Calculated properties

Ir2AgCu3Al2 (R3m) by DFT-r2SCAN -> volume per atom 13 A^3/atom
CdHg3S3Te (R3m) by PET-OMat-S (machine-learned potential) -> G$_{Hill}$ 14.77 GPa, Hill Young's modulus E$_{H}$ 39.84 GPa, elastic stiffness constant C$_{11}$ 67.74 GPa, elastic stiffness constant C$_{12}$ 32.64 GPa, elastic stiffness constant C$_{13}$ 30.30 GPa, elastic stiffness constant C$_{33}$ 73.19 GPa
trigonal RaMgSbH (No. 156) by DFT-HSE06 -> volume per atom 27 A^3/atom
tetragonal Nb$_{5}$W$_{4}$ (No. 139), (001) in-plane biaxial strain of -1.5%, no out-of-plane cell relaxation by DFT-r2SCAN -> density of states N(E) averaged over approximately E$_{F}$ ± 0.2 eV 0.744 states/eV per atom, energy relative to the unstrained structure 13.84 meV per atom, average of the two in-plane principal stresses (tension taken as positive) -8.443 GPa
monoclinic AlSI (No. 11) by PBEsol+D3 (remark: doubtful: it relaxed to a cell whose proportions differ from the given one's by over 8%) -> bulk modulus K 21 GPa
Ba3SrTa2O9 (P63/m), at 9 GPa by B3PW91 -> computed minimum direct band gap 6.050 eV
trippkeite copper(II) metaarsenite, biaxial ε$_{∥}$ = +1.5%, (110) plane by PBE0 -> net spin moment 0.1 μB per atom; vs observed: unstrained CuAs2O4 (tetragonal trippkeite (schafarzikite type), P42/mbc): saturation moment per atom 0.15 μB (1.85 K, SQUID magnetization)
tetragonal MgVCo$_{4}$Ga$_{2}$ (No. 123) by MS0 (remark: doubtful) -> reflectance (589 nm) 55.87 %, real refractive index (589 nm) 4.355, imaginary part of the refractive index at 589 nm 3.286, real refractive index (193 nm) 1.756, imaginary part of the refractive index at 193 nm 2.094